## YAl2N3 (P21/m)
r²SCAN results
formation energy: -1.40 eV/atom

## PbCdS2 (P3m1), 1 GPa
PBEsol results
volume: 28.4 Å³/atom

## SrAl2HfO6 (P4/mmm)
PBEsol results
volume: 9.9 Å³/atom

## Sr2IrSnO6 (P4/mmm)
PBEsol results
volume: 12.9 Å³/atom

## ScGa3O6 (Cm)
LDA results
calculated smallest direct gap: 2.606 eV

## MgCaCl4, sheet
PET-OMat-S (machine-learned potential) results
formation energy: -2.29 eV/atom

## TiMoH (Cm), -3% uniaxial deformation along [001]
r²SCAN results
density of states within about 0.2 eV of the Fermi level: 0.661 states/eV per atom
mean Fermi velocity: 3.880 10⁵ m/s

## SnGeSeTe (Pmc21), +2% equibiaxial strain in (100), other strain components zero
r²SCAN+rVV10 results
electron effective mass: 0.26 m_e

## BaSrPd4P4 (C2/m)
PET-OMAD-S (machine-learned potential) results
lowest optical phonon at the zone centre (negative if imaginary): 68.80 cm⁻¹

## tantalum arsenide (I41md)
MACE-MPA-0 (machine-learned potential) results
shear modulus (Hill average): 130.3 GPa
Young's modulus (Hill average): 321.1 GPa
elastic constant C11: 377.7 GPa
elastic constant C12: 153.7 GPa
elastic constant C13: 121.7 GPa
elastic constant C33: 276.5 GPa

## Sr2NbTiO6 (I4/m)
PBEsol results
density of states within about 0.2 eV of the Fermi level: 0.212 states/eV per atom
shear modulus (Hill average): 70.98 GPa
Young's modulus (Hill average): 188.1 GPa
elastic constant C11: 291.0 GPa
elastic constant C12: 111.1 GPa
elastic constant C13: 113.1 GPa

## Ta2CN (P3m1), (0001) plane strained biaxially by -1%
r²SCAN results
density of states within about 0.2 eV of the Fermi level: 0.528 states/eV per atom
mean Fermi velocity: 3.695 10⁵ m/s
energy relative to the unstrained cell: 2.643 meV/atom
mean in-plane stress, positive in tension: -3.099 GPa

## In2GaAlSe6 (P-6m2)
PBEsol results
remark: without LO-TO splitting
highest zone-center phonon: 353 cm-1

## Fe2GaSi (P-6m2)
MACE-MPA-0 (machine-learned potential) results
bulk modulus: 137 GPa

## L12 LuPt3 (Pm-3m)
PBEsol results
volume: 16.3 Å³/atom
expt.: volume 16.33 Å³/atom (diffraction)

## Al2SeS (P-6m2)
LDA results
remark: without LO-TO splitting
highest zone-center phonon: 487 cm-1